Ba3Fe3Al2 [No. 194] by PBE => volume 26.6 Å³/atom
LiMnZrF7 [Cmcm] by r2SCAN => magnetic moment 0.50 μB/atom
In6P5As [C222], +1% biaxial strain in the (001) plane by PBEsol => calculated band gap 0.28 eV
AuAg [No. 6] by RPBE => formation energy -0.04 eV/atom [expt.: Ag0.5Au0.5 (alloy, Fm-3m): formation enthalpy = -0.95 kcal/mol (solid solution)]
LaMnSi2 [No. 63], under biaxial strain of +3.6% in the (100) plane by PBE => density of states within about 0.2 eV of the Fermi level 0.413 states/eV per atom, spin polarisation near the Fermi level -9.89 %, largest spin moment on one atom 2.038 μB, energy relative to the unstrained cell 24.54 meV/atom, mean in-plane stress, positive in tension 5.613 GPa [expt.: unstrained LaMnSi2 (TbFeSi2 type, Cmcm): ordered moment = 2.07 μB (for Mn, neutron diffraction)]
MnSe [P63/mmc] by PW91 (remark: not the ground state) => calculated band gap 0.00 eV [expt.: MnSe (NaCl type, Fm-3m): band gap = 2.5 eV]
RuCoNi2Si8 [P2/m], -2.4% biaxial strain in the (001) plane by PBE => longest distance from Ni to its first shell of neighbours 2.417 Å, strain normal to the (001) plane 2.524 %
A15 Mo3Ga by PBE => density 9.713 g/cm³, mean distance to the nearest neighbour 2.555 Å, lattice constant a 4.963 Å, mean distance from the Ga site to its 12 nearest neighbours 2.774 Å [expt.: a = 4.938 Å (35 K, diffraction)]
FeNiB [Ima2], +2.4% uniaxial strain along [010] by PET-OMat-S (machine-learned potential) => energy relative to the unstrained cell 4.347 meV/atom, uniaxial stress, positive in tension 6.348 GPa
Ge3Si3N8 [Pm], -2% uniaxial strain along [001] by PBE0@PBE => calculated band gap 5.62 eV
Ga2TeSe [No. 186], under biaxial strain of -1.5% in the (0001) plane by r²SCAN+rVV10 => volume 26.9 Å³/atom
ScPb2TaO6 [No. 38] by MACE-MPA-0 (machine-learned potential) => lowest optical phonon at the zone centre (negative if imaginary) 38.97 cm⁻¹
AuBr, sheet, +2% biaxial strain in its plane by PBE0@PBE => calculated band gap 3.92 eV
CsMnBi [P4/nmm] by PBE => calculated smallest direct gap 0.537 eV
ScInGaN3 [No. 8] by SevenNet-l3i5 (machine-learned potential) => volume 14.1 Å³/atom
SiSn [No. 8], +1.5% [010] uniaxial strain by GFN1-xTB (tight binding) => volume 26.9 Å³/atom
CrTiWN3 [No. 156] by PBEsol (remark: doubtful) => density of states within about 0.4 eV of the Fermi level 0.750 states/eV per atom
ReNb3S4Se4 [No. 156] by GFN1-xTB (tight binding) => density of states within about 0.4 eV of the Fermi level 0.951 states/eV per atom
WMoCSi [No. 156], under biaxial strain of -1% in the (0001) plane by PET-MAD-S 1.6 (machine-learned potential) => volume 12.4 Å³/atom
hexagonal Ag2O [No. 164], under biaxial strain of +3% in the (0001) plane by PBEsol+SOC => calculated band gap 0.00 eV [expt.: unstrained Ag2O (Pn-3m): band gap = 1.4 eV]
KCrF4 [No. 227] by r2SCAN => largest spin moment on one atom 2.930 μB
Ba2TiVO6 [P4/mmm] by SCAN (remark: doubtful: it includes the strain energy of another functional's geometry) => formation energy -3.25 eV/atom
antifluorite Rb2S by r2SCAN (remark: without LO-TO splitting) => highest zone-center phonon 148 cm-1
IrCu [No. 123] by PBE => density of states within about 0.2 eV of the Fermi level 1.482 states/eV per atom, mean Fermi velocity 3.519 10⁵ m/s